Calculated properties

Q: What does r2SCAN+rVV10 give for K1 Ni3 Si6 (space group P-3m1)?
A: The magnetic moment is 0.00 μB per atom.

Q: What does r2SCAN+rVV10 give for Ca1 La4 N3 O2 (space group R-3m)?
A: The density is 6.43 g/cm³, the energy above competing phases is 36 meV/atom, the cohesive energy is 6.17 eV/atom and the states at Fermi level is 0.16 per eV per atom.

Task: estimate the r2SCAN, for its lowest face result for B8 Na2 Ta3 (space group R-3m).
Answer: surface energy 0.49 J/m² and work function 3.67 eV

Q: What does an estimate of Ce³⁺'s light (PBEsol ΔSCF and a learned potential's force constants) give for KGdI4 (space group P2/m)?
A: The estimated Stokes shift of Ce³⁺ is 0.21 eV and the estimated width of each of Ce³⁺'s two emission bands at 300 K is 174 meV.

Task: estimate the DFT-r2SCAN result for Co1 Ge2 Pd1 (space group Pmc2_1).
Answer: bulk modulus 138 GPa

Q: What does r2SCAN+rVV10 give for Ge2 Sc1 Zr1 (space group I4_1md)?
A: The volume is 18.8 Å³ per atom.

Q: What does DFT-r2SCAN give for Cu23 Y6 (space group Fm-3m)?
A: The magnetic moment is 0.00 μB per atom.

Task: estimate the DFT-HSE06 result for TlYO3 (space group Ibca).
Answer: calculated least direct gap 2.11 eV, density 7.66 g/cm³ and energy above competing phases 30 meV/atom

Task: estimate the DFT-r2SCAN result for pyrochlore Ca2Ir2O7.
Answer: magnetic moment 0.08 μB per atom

Q: What does DFT-HSE06 give for Ag5 Cr1 F8 (space group P2_1/c)?
A: The calculated band gap is 2.38 eV.

Q: What does r2SCAN+rVV10 give for Ba2SiS4 (barium thiosilicate) (space group P2_1/m)?
A: The magnetic moment is 0.00 μB per atom.

Task: estimate the DFT-r2SCAN result for a (113)-oriented surface of Mg11 O21 V10 (space group Cm).
Answer: surface energy 1.88 J/m²

Q: What does G0W0@r2SCAN give for LiTlBa2Mg4W2O8(PO4)4 (space group C2)?
A: The calculated band gap by G0W0 is 4.73 eV.

Task: estimate the DFT-r2SCAN result for Be1 Hg1 Te4 Zn2 (space group I-42m).
Answer: binding energy of a hydrogen-like donor 13.3 meV, orbital radius of a hydrogen-like donor 43.4 Å and static permittivity that screens a point charge 12.5

Task: estimate the DFT-r2SCAN result for Y2HfTa2Ge4 (space group P41).
Answer: density 9.71 g/cm³, energy above competing phases -4 meV/atom, cohesive energy 5.89 eV/atom and states at Fermi level 0.49 per eV per atom

Task: estimate the r2SCAN+rVV10 result for weberite-type cadmium pyroantimonate.
Answer: energy above competing phases 12 meV/atom